First-principles data

Calculations on MgScTa [P3m1, No. 156] with DFT-PBEsol yield a volume of 20.4 Å³/atom.

With r²SCAN+D3(BJ), we obtain for CaMgSn₂O₆ [R3, No. 146] a volume of 12.1 Å³/atom.

Calculations on Li₂InGaO₄ [I4̄, No. 82] with DFT-PBEsol (remark: without LO-TO splitting) yield a top optical phonon of 640 cm-1.

With DFT-HSE06, we obtain for TaTiCo₄Al₄ [Cmmm, No. 65] an energy of formation of -0.40 eV/atom.

With DFT-HSE06, we obtain for Ni₂AuCu₃ [P4/mmm, No. 123] a bulk modulus of 155 GPa.

Calculations on RaPtBr6 [R-3m] with PET-MAD-S 1.6 (machine-learned potential) yield a lowest optical phonon at the zone centre (negative if imaginary) of -28.97 cm⁻¹.

Calculations on Zn₃CdO₄ [Pmmm, No. 47] with DFT-PBEsol yield a density of states within about 0.2 eV of the Fermi level of 0.044 states/eV per atom, a shear modulus (Hill average) of 60.09 GPa, a Young's modulus (Hill average) of 161.6 GPa, a Poisson's ratio (Hill average) of 0.344, a longitudinal speed of sound in a polycrystal of 5.878 km/s and a transverse speed of sound in a polycrystal of 2.864 km/s.

With vdW-DF-cx, we obtain for Ba₂Mn₂Ni₂SbAs₃ [C2, No. 5] a density of states within about 0.4 eV of the Fermi level of 0.712 states/eV per atom, a spin polarisation near the Fermi level of 19.73 % and a largest spin moment on one atom of 2.958 μB.

Calculations on HfTaNi₄Si₄ [Cmmm, No. 65] with MS0 yield a volume of 12.8 Å³/atom.

Calculations on CoNiCu4 [P2/m] with OFR2 (remark: doubtful: it includes the strain energy of another functional's geometry) yield an energy of mixing from NiCu2 and CoCu2 in the P-3m1 structure of 9.548 meV/atom.

Calculations on CClN [Pmmn, No. 59] (at 1.5 GPa) with PET-OMAD-S+D3(BJ) (machine-learned potential) yield a volume of 16.6 Å³/atom. Experimentally, CClN (Pmmn) at ambient pressure has a volume of 21.63 Å³/atom (diffraction).

Calculations on In₃Al₄As₇ [R3m, No. 160] with r²SCAN+D3(BJ)-ATM yield a mean electron mass of 0.09 m_e.